Computed values

Calculations on RuNiSi4 (space group R-3m) with MACE-MPA-0 (machine-learned potential) yield a bulk modulus of 156 GPa.
With PBEsol, we obtain for β-N4Si3 (space group P63/m, #176) (ε_biax = +2.4% in the (0001) plane) a theoretical E_gap of 4.08 eV. Experimentally, unstrained N4Si3 (amorphous) has a band gap of 5.0 eV (298 K).
Calculations on KV2InF10 (space group Pmma) with PBE+U yield an average volume per atom of 13.9 Å³ per atom.
With r2SCAN, we obtain for PdNi (space group Pmmn) (spins alternating (110) planes) (remark: doubtful) a N(E) within ~0.4 eV of E_F of 1.235 states/eV per atom.
With r2SCAN, we obtain for a sheet of TiS2 an electron affinity of 5.79 eV.
Calculations on CoFeMnNi5 (space group Pmm2, #25) with PBEsol yield a magnetic moment per atom of 1.32 Bohr magnetons per atom.
Calculations on Ag (space group Fm-3m) with r2SCAN yield an average volume per atom of 17.3 Å³ per atom. Experimentally, it has a volume of 17.05 Å³/atom (293 K, diffraction).
Calculations on KNiPS4 (space group P42/mnm, #136) ((001) in-plane biaxial strain of +3%, no out-of-plane cell relaxation) with r2SCAN (remark: doubtful) yield a hole effective mass (harmonic mean over directions) of 4.463 m0.
With HSE06, we obtain for HfO8Ti3 (space group Cm, #8) ([100], [010] shear strain component = +6.75%) a theoretical minimum direct band gap of 4.617 eV.
Calculations on AsRbSe2Sr3 (space group P4/mmm, #123) with PBEsol yield a ΔE_f of -1.29 eV atom⁻¹.
Calculations on As2S3 (space group C2/m, #12) with r2SCAN+rVV10 (remark: doubtful) yield a hole effective mass (harmonic mean over directions) of 0.528 m0.
Calculations on L12 InMg3 (space group Pm-3m, #221) with revPBE yield an average volume per atom of 23.4 Å³ per atom.
Calculations on TaRu2Al (space group P4/mmm) with r2SCAN yield a N(E) within ~0.2 eV of E_F of 0.201 states/eV per atom, an average v_F of 5.041 10⁵ m/s, an arithmetic mean of the Voigt and Reuss shear moduli of 135.0 GPa, a Young's modulus (Voigt–Reuss–Hill average) of 342.2 GPa, an elastic modulus C11 of 439.3 GPa and an elastic modulus C12 of 151.3 GPa.
With PBEsol, we obtain for Cu2MgSe2 (space group P-4m2, #115) a ΔE_f of -0.45 eV atom⁻¹.
With r2SCAN, we obtain for Si2GeSn (space group Cm) a N(E) within ~0.4 eV of E_F of 0.098 states/eV per atom.
Calculations on HgTe3Zn2 (space group P63mc, #186) with PBEsol yield a ρ of 6.583 g cm⁻³, an average nearest-neighbor distance ⟨d_NN⟩ of 2.661 angstrom, an a of 4.378 angstrom, a c-axis lattice parameter of 21.71 angstrom and an avg. NN distance at the Hg site (4 neighbors) of 2.775 angstrom.